Simulation summary

r²SCANh run on ErCuO2 (space group R-3m) (remark: without LO-TO splitting) finished: highest Γ-point phonon frequency = 695 cm-1
r²SCAN run on Cu2Ga2Te3S (space group C2) (remark: without LO-TO splitting) finished: highest Γ-point phonon frequency = 301 cm-1
r²SCAN+U run on scheelite-type yttrium chromate(V) (remark: without LO-TO splitting) finished: highest Γ-point phonon frequency = 832 cm-1; vs experimental value: YCrO4 (I41/amd): highest zone-centre phonon = 863 cm⁻¹ (by Raman scattering, on a powder)
r²SCANh run on Sc2In4O9 (space group P-3c1) (remark: without LO-TO splitting) finished: highest Γ-point phonon frequency = 656 cm-1
r²SCANh run on strontium thioaluminate (space group Fddd) (remark: without LO-TO splitting) finished: highest Γ-point phonon frequency = 532 cm-1
r²SCAN run on Mg2HgF6 (space group P-31m) (remark: without LO-TO splitting) finished: highest Γ-point phonon frequency = 473 cm-1
r²SCAN+U+rVV10 run on Mg2VWO6 (space group P1) (remark: without LO-TO splitting) finished: highest Γ-point phonon frequency = 768 cm-1
PBE0 run on orthorhombic strontium zirconate (space group Pnma) (remark: without LO-TO splitting) finished: highest Γ-point phonon frequency = 800 cm-1
r²SCAN+D4 run on cadmium hypophosphite (space group C2/c) (remark: without LO-TO splitting) finished: highest Γ-point phonon frequency = 2452 cm-1
r²SCANh run on chalcopyrite BeGeP2 (remark: without LO-TO splitting) finished: highest Γ-point phonon frequency = 606 cm-1
r²SCANh run on BeGa2Te4 (space group I-4) (remark: without LO-TO splitting) finished: highest Γ-point phonon frequency = 449 cm-1
r²SCAN run on ordered inverse spinel magnesium gallate (space group P4122) (remark: without LO-TO splitting) finished: highest Γ-point phonon frequency = 736 cm-1; vs experimental value: MgGa2O4 (alloy, Fd-3m): highest zone-centre phonon = 752.2 cm⁻¹ (Raman)